Calculated properties

r²SCAN+rVV10 run on tetragonal Pb₄SnS₅ (110) (I4/m), film thickness 19.7 Å finished: calculated lowest direct band-gap energy E_dir = 0.564 eV
HSEsol run on orthorhombic K₃F₂Br (Immm) finished: calculated lowest direct band-gap energy E_dir = 5.743 eV
HSE06 hybrid DFT run on orthorhombic barium trisulfide (BaS₃) (Aea2), (100) face, film thickness 10.3 Å finished: calculated lowest direct band-gap energy E_dir = 2.177 eV; vs experimental value: BaS3 (P-421m): optical gap 2.6 eV (give or take 0.1, at room temperature, from a Tauc plot of transmittance, on a polycrystalline film)
HSE06 hybrid DFT run on tetragonal cadmium carbodiimide (CdCN₂) (I4̄2d), (110) face, film thickness 10.3 Å finished: calculated lowest direct band-gap energy E_dir = 4.001 eV